When the (100) surface of GaPO4 (I-4) (4.9 Å film) is calculated with DFT-HSE06, the calculated VBM–CBM gap is 4.9 eV. As measured, bulk GaPO4 (P3121) has a band gap of 7.1 eV.
We ran HSEsol on a two-dimensional crystal of InSb$_{3}$Se$_{3}$Te$_{3}$ and found that its calculated VBM–CBM gap is 0.9 eV.
When CdHgSSe (R3m) is calculated with DFT (LDA), the calculated VBM–CBM gap is 0.0 eV.
We ran DFT-PBEsol on orthorhombic WP and found that its calculated VBM–CBM gap is 0.0 eV. Measurements on it find a band gap of 0 eV (B31, a metal, no gap).
When a sheet of BiSbSeTe2 (P2/m) (1 layer) is calculated with DFT-HSE06, the calculated VBM–CBM gap is 1.1 eV.
When monoclinic GaAl$_{3}$B$_{2}$N$_{6}$ (#8) is calculated with DFT-PBE, the calculated VBM–CBM gap is 3.9 eV.
When orthorhombic Y$_{2}$O$_{3}$(010) surface (#60) (8.7 Å thick layer) is calculated with rSCAN, the calculated VBM–CBM gap is 3.1 eV. Measurements on bulk Y2O3 (Ia-3) find a band gap of 5.6 eV (approximate value).
We ran LAK on the (110) surface of zinc-blende GaP (F-43m) (11.7 Å film) and found that its calculated VBM–CBM gap is 1.8 eV. In the lab, bulk GaP (F-43m) shows a band gap of 2.26 eV (300 K).
When orthorhombic PbSO$_{3}$ (#62) is calculated with optB88-vdW, the calculated VBM–CBM gap is 3.9 eV.
When the (11-20) surface of Si2CGe (P3m1) (7.0 Å film) is calculated with RPBE, the calculated VBM–CBM gap is 0.3 eV.
When orthorhombic TaNbW$_{2}$Mo$_{2}$ (#38) is calculated with DFT (LDA), the calculated VBM–CBM gap is 0.0 eV.
We ran WC on tetragonal Nb$_{2}$SiC (#123) and found that its calculated VBM–CBM gap is 0.0 eV.
When cubic IrAl$_{3}$ (#221) is calculated with revPBE, the calculated VBM–CBM gap is 0.0 eV.
When In2AlGaO6 (Cm) is calculated with LAK, the calculated VBM–CBM gap is 3.0 eV.
We ran MS2 on monoclinic Al$_{4}$GaP$_{3}$As$_{2}$ (#8) and found that its calculated VBM–CBM gap is 1.6 eV.
When monoclinic Na$_{2}$Zn$_{2}$S$_{3}$(010) surface (#14) (3.5 Å thick layer) is calculated with HSE06@PBE, the calculated VBM–CBM gap is 3.6 eV. When bulk Na2Zn2S3 (C2/c) is measured, the band gap is 3.6 eV (powder, diffuse reflectance).
When tetragonal In$_{3}$As$_{2}$Sb(100) surface (#119) (6.6 Å thick layer) is calculated with DFT-PBEsol, the calculated VBM–CBM gap is 0.2 eV.
When hexagonal TiS(11-20) surface (#187) (11.3 Å thick layer) is calculated with DFT (LDA), the calculated VBM–CBM gap is 0.0 eV.
When 3R-MoSe$_{2}$ is calculated with rev-vdW-DF2, the calculated VBM–CBM gap is 0.9 eV. Experimentally, MoSe2 (3-layer polytype, R3m) has an optical gap of 1.4 eV (nanostructure, 2 layers, 4 K, photoluminescence).
When the (100) surface of PdSeS (Pca21) (5.8 Å film) is calculated with DFT-PBEsol, the calculated VBM–CBM gap is 0.7 eV. When bulk PdSeS (PdS2 type) is measured, the band gap is 0.65 eV.
When orthorhombic BN (#42) is calculated with DFT-HSE06, the calculated VBM–CBM gap is 4.7 eV. As measured, BN (phase not stated) has a band gap of 6.4 eV (300 K, indirect).
We ran HSE06@PBE on cubic ZnS and found that its calculated VBM–CBM gap is 3.4 eV. Measurements on it find a band gap of 3.6 eV (sphalerite, at Γ).
When CsNiCl3-type CsCdBr$_{3}$(10-10) surface (19.8 Å thick layer) is calculated with HSE06@PBE, the calculated VBM–CBM gap is 4.1 eV. Experiment gives bulk CsCdBr3 (P63/mmc) an optical gap of 4.1 eV (experimental value quoted from earlier work).
We ran revPBE on YTaO4 (I-4m2) and found that its calculated VBM–CBM gap is 2.4 eV. Experimentally, YTaO4 (phase not stated) has an optical gap of 5.1 eV (absorbance spectrum).
We ran DFT-HSE06 on monoclinic YSc$_{4}$N$_{5}$(100) surface (#12) (9.4 Å thick layer) and found that its calculated VBM–CBM gap is 1.3 eV.
When monoclinic Ge$_{2}$Si$_{3}$ (#12) is calculated with DFT-PBEsol, the calculated VBM–CBM gap is 0.3 eV.
We ran HSE06@PBE on rock-salt CaO(001) surface (4.8 Å thick layer) and found that its calculated VBM–CBM gap is 4.0 eV. In the lab, bulk CaO (Fm-3m) shows a band gap of 6.9 eV (direct, optical).
We ran HSE06@PBE on Hf2Se3S (Cm) and found that its calculated VBM–CBM gap is 1.1 eV. In experiments on Hf2Se3S (alloy, P-3m1), the band gap is 1.35 eV (300 K, optical absorption edge).
When tetragonal SrAu$_{2}$O$_{4}$ (#88) is calculated with HSE06@PBE, the calculated VBM–CBM gap is 3.3 eV.
We ran DFT-PBEsol on monoclinic TeSe(100) surface (#5) (16.7 Å thick layer) (remark: doubtful: the gap is so narrow that the bands may be crossed or inverted) and found that its calculated VBM–CBM gap is 0.1 eV. When bulk Se0.5Te0.5 (alloy, P3121) is measured, the optical gap is 0.75 eV (approximate, nominal composition, optical absorption).
When the (11-20) surface of SiGe (P-3m1) (7.9 Å film, hydrogen-capped) is calculated with DFT-HSE06, the calculated VBM–CBM gap is 2.1 eV. As measured, Si0.5Ge0.5 (alloy, amorphous) has an optical gap of 1.43 eV (film, hydrogenated a-Si,Ge:H, about 50 at.% Ge, magnetron sputtered, Tauc plot).
We ran HSE06@PBE on monoclinic CdHfO$_{3}$(001) surface (#12) (21.2 Å thick layer) and found that its calculated VBM–CBM gap is 4.0 eV.